Computed values

We ran DFT (PBEsol) on Ru5Si in P2/m and found that its volume is 13 Å³/atom.
When LaNi3Zn2 in Cmcm is calculated with r2SCAN meta-GGA, the volume is 16 Å³/atom.
We ran PET-MAD-S 1.6+D3(BJ) (machine-learned potential) on Ca2CdI6 in C2/m and found that its volume is 38 Å³/atom.
We ran DFT (PBEsol) on Cs2IBr3F2 in I4mm and found that its volume is 34 Å³/atom.
When Co3RhRu2 in P3m1 is calculated with MACE-MPA-0 (machine-learned potential), the volume is 13 Å³/atom.
We ran vdW-DF-C09 on ScSbS2 in C2/c and found that its volume is 23 Å³/atom.
When orthorhombic LaInO3 in Pnma is calculated with DFT-LDA, the volume is 14 Å³/atom. Measurements on it find a volume of 13.97 Å³/atom (295 K, diffraction).
When LaPtAlSi2 in I4mm is calculated with r2SCAN meta-GGA, the volume is 19 Å³/atom.